Simulation summary

crystal; symmetry; case; method; remark; result; observed
ScPtGa; P-6m2; Mg substituting for Sc, 1 in 12; vdW-DF2; -; near-Fermi-level density of states (DOS, window half-width ≈ 0.4 eV) 0.615 states/eV per atom; -
Al2O3; Pbcn, #60; Te atom occupying an Al lattice site (Te_Al), 1/16 substitution; HSE06; -; ΔE_sub 10.77 eV; -
MnNiF6; R-3, #148; -; HSE06; -; "calculated largest gap near E_F 3.563 eV; calculated E_LUMO − E_HOMO 3.563 eV; largest on-site spin moment 2.944 μB"; -
CaCuIn2; Cmcm; (010) surface, 10.6 Å film; vdW-DF3-opt1; -; near-Fermi-level density of states (DOS, window half-width ≈ 0.2 eV) 0.374 states/eV per atom; -
monoclinic NaSbS2; -; (001) surface, 14.2 Å thin film; TASK; -; calculated minimum direct band gap 1.574 eV; NaSbS2 (alloy, Fm-3m): smallest direct gap = 2.0 eV (film, optical absorption)
Ti5NbC2N4; P3m1, #156; neutral Ti monovacancy (V_Ti) (site 5 of 5), cell size N_atoms = 48; HSE06; -; near-Fermi-level density of states (DOS, window half-width ≈ 0.4 eV) 0.236 states/eV per atom; -
Ca2Au6Sb; P-3m1, #164; (10-10) surface, 5.5 Å thin film; r²SCAN+rVV10; doubtful; near-Fermi-level density of states (DOS, window half-width ≈ 0.2 eV) 0.401 states/eV per atom; -
CsLiCl2; P4/nmm; (100) surface, 12.1 Å film; MS2; -; IP 6.37 eV; -
L12 Fe3Ga; -; Mo atom occupying a Fe lattice site (Mo_Fe), 1/24 substitution; PBEsol; -; "a-axis length 3.608 angstrom; ⟨d_NN⟩ (dopant site, 12-fold coordination) 2.595 angstrom; relative change in mean atomic volume 0.817 %"; -
L12 Ni3Al; -; Nb atom occupying an Al lattice site (Nb_Al), 1/8 substitution; PBEsol; -; "near-Fermi-level density of states (DOS, window half-width ≈ 0.4 eV) 0.919 states/eV per atom; spin polarization near the Fermi level -13.84 %; largest on-site spin moment 0.155 μB"; -
FeAsSb; P2/m; -; r²SCAN; -; near-Fermi-level density of states (DOS, window half-width ≈ 0.4 eV) 0.383 states/eV per atom; -
La2Pt4AlGe3; P-4m2; Ba substituting for La, 1 in 8; PBEsol; -; near-Fermi-level density of states (DOS, window half-width ≈ 0.4 eV) 0.563 states/eV per atom; -
VMo6; R-3m, #166; (10-11) surface, 11.2 Å thin film; r²SCAN+rVV10; -; near-Fermi-level density of states (DOS, window half-width ≈ 0.2 eV) 0.616 states/eV per atom; -
WMo5C3; Cm, #8; -; PBEsol; -; near-Fermi-level density of states (DOS, window half-width ≈ 0.4 eV) 0.517 states/eV per atom; -
NaPSe3; P-1, #2; (100) surface, 17.6 Å thin film; r²SCAN; -; "mean nearest-neighbour (NN) spacing 2.333 angstrom; film thickness (nucleus to nucleus) 16.51 angstrom; separation of the closest pair of atoms 2.118 angstrom"; -
Pd5CdP; P4/mmm, #123; Se atom occupying a P lattice site (Se_P), 1/4 substitution; r²SCAN+SOC; -; ΔE_sub 1.24 eV; -
BaMgGa; P4/nmm, #129; Si atom occupying a Ga lattice site (Si_Ga), 1/8 substitution; optPBE-vdW; -; ΔE_sub -0.14 eV; -
Ti3Nb2C4; C2/m, #12; -; HSE06; -; calculated E_gap 0.00 eV; -
MgTi2C; P63/mmc, #194; neutral Mg monovacancy (V_Mg), cell size N_atoms = 32; LAK; -; near-Fermi-level density of states (DOS, window half-width ≈ 0.4 eV) 0.640 states/eV per atom; -
ThTlAuSeS2; Cmcm, #63; -; PET-OMat-S (machine-learned potential); -; "isotropic shear modulus μ (Hill approximation) 9.06 GPa; Young's modulus E in the Hill approximation 24.03 GPa; maximum zone-centre phonon frequency ω_max of the modelled cell 292.4 cm-1; ThTlAuSe3–ThTlAuS3 mixing energy (Cmcm endmembers as reference) 3.541 meV per atom; ν_H 0.326; longitudinal wave speed c_L in a polycrystal 2.148 km s⁻¹"; -
SrCaCuGe2Si; Fmmm, #69; -; PBEsol; -; near-Fermi-level density of states (DOS, window half-width ≈ 0.4 eV) 0.258 states/eV per atom; -
InAlI4; P21/m, #11; neutral In monovacancy (V_In), cell size N_atoms = 24; TASK; -; "net spin magnetization integrated over the cell 1 μB; largest on-site spin moment 0.363 μB"; -
RhPtAl2; Cmmm, #65; neutral Pt monovacancy (V_Pt), cell size N_atoms = 32; r²SCAN; -; "average nearest-neighbor outward relaxation at the defect site -0.056 angstrom; largest displacement magnitude among host-lattice atoms 0.096 angstrom"; -
BaPd2Al3; P6/mmm, #191; Ag atom occupying a Pd lattice site (Ag_Pd), 1/12 substitution; vdW-DF-C09; doubtful: it includes the strain energy of another functional's geometry; ΔE_sub 1.00 eV; -
HoOH; F-43m, #216; (110) surface, 3.7 Å thin film; PBEsol; -; surface formation energy 0.95 J m⁻²; -
RbSrCl2Br; P4/mbm, #127; (100) surface, 11.4 Å thin film; sX-LDA; -; electron affinity (EA) 2.47 eV; -
Be2Mg5ZnS8; C2, #5; -; HSE06; -; BeZn3S4–BeMg3S4 mixing energy (I-42m endmembers as reference) 1.271 meV per atom; -
Sc3Ti3FeBi2; P-62m, #189; -; MS0; -; net spin moment 0.33 μB/atom; -
Mn3Fe3Ni4; P4/mmm, #123; -; r²SCAN; -; calculated E_gap 0.00 eV; -
Pd8Al; -; (001)-oriented slab, thickness ~8 Å, Ga replacing the outermost Al atoms; optPBE-vdW; -; near-Fermi-level density of states (DOS, window half-width ≈ 0.2 eV) 1.208 states/eV per atom; -
NiAu; P4/nmm, #129; (001) surface, 20.8 Å thin film; optPBE-vdW; -; "near-Fermi-level density of states (DOS, window half-width ≈ 0.2 eV) 1.028 states/eV per atom; spin polarization near the Fermi level -59.62 %; largest on-site spin moment 0.504 μB"; -
ZnTe; Pmmn, #59; (010) surface, 13.2 Å thin film; r²SCAN; -; "mean nearest-neighbour (NN) spacing 2.619 angstrom; film thickness (nucleus to nucleus) 11.21 angstrom; separation of the closest pair of atoms 2.588 angstrom"; -